Computed values

Crystal, Space group, Case, Functional, Remark, Volume [Å³/atom], measured
NbRh2Al6, Fmmm, -, DFT-PBEsol, -, 14.7, -
In2C3N6, C2/m, -, DFT (r2SCAN), -, 11.6, -
YAg2In2, I4/mmm, -, PET-MAD-S 1.6 (machine-learned potential), -, 22.9, -
HfSe, P63/mmc, -, MACE-MPA-0 (machine-learned potential), -, 19.4, -
In5GaSb5As, P3m1, +1.5% biaxial strain in the (0001) plane, DFT (r2SCAN), -, 33.7, -
MnAlB, C2/m, -, HISS, -, 10.0, -
B2 IrAl, -, under uniaxial strain of +3% in the [110] direction, DFT (r2SCAN), -, 13.6, -
MoZr5N5, C2/m, -, PET-OMAD-S (machine-learned potential), -, 12.5, -
Zr6FeCd5, Immm, at 6 GPa, DFT (r2SCAN), -, 19.6, -
C4H5N3O5, P-1, -, rVV10, -, 9.5, "volume = 9.84 Å³/atom (170 K, diffraction)"
Na2CdSnCl6, R3, -, DFT-PBEsol, -, 25.7, -
Pb2CaB6O12, R-3, -0.75% isotropic strain within the (0001) plane, rev-vdW-DF2, -, 11.7, -
rocksalt InTe, -, -, rev-vdW-DF2, -, 30.4, volume = 29.22 Å³/atom (diffraction)
Ta4AuC2As, P-6m2, -1.6% isotropic strain within the (0001) plane, TM, -, 14.1, -
Hg3SnS4, Pm-3m, -, PET-MAD-S 1.6 (machine-learned potential), -, 21.7, -
Ag2HgSiS3Te, Cm, +2% isotropic strain within the (010) plane, DFT-PBEsol, -, 23.9, -
Fe2CoPt3, Cmmm, at 10 GPa, DFT (r2SCAN), -, 13.2, -
Ca3SiO, Imma, under uniaxial strain of +2% in the [100] direction, DFT (r2SCAN), -, 21.2, unstrained Ca3SiO (Pnma): volume = 20.98 Å³/atom (diffraction)
ScAgSi2, P4/nmm, -, PET-OMat-S (machine-learned potential), -, 17.1, -
HfTiS3Se, Cm, -, rev-vdW-DF2, -, 21.2, -
La3B2C2O2, C2/m, -, TM, -, 14.6, -
Ag5Si, P-62m, -, mBEEF, -, 16.7, -
N, Immm, at 1.5 GPa, r2SCAN+D3(BJ), doubtful: two programs disagree under rev-vdW-DF2, 16.3, -
D022 VAl3, I4/mmm, +2% biaxial strain in the (110) plane, DFT (r2SCAN), -, 14.9, -
Mn2FeIr2CoGa2, P-4m2, -, DFT (r2SCAN), doubtful, 13.3, -
TiNbNi2Zn2, P-3m1, -1.5% biaxial strain in the (0001) plane, DFT-PBEsol, -, 12.9, -
In2Sc3AlN6, Pm, -, LAK, -, 11.6, -
ZrNb3Se8, R-3m, -2.4% isotropic strain within the (0001) plane, GFN1-xTB (tight binding), doubtful: it relaxed to a cell whose proportions differ from the given one's by over 8%, 18.6, -
Sn3S3Se2Te, P3m1, -, rev-vdW-DF2, -, 25.5, -
ZrNi3Ge2Si2, Pm, -, MACE-MPA-0 (machine-learned potential), -, 14.8, -
Mn4FeRu3Ni4Ga4, P-43m, -, hybrid DFT (HSE06), doubtful, 13.3, -
SrV3O8, P21/m, -, DFT (r2SCAN), -, 12.9, -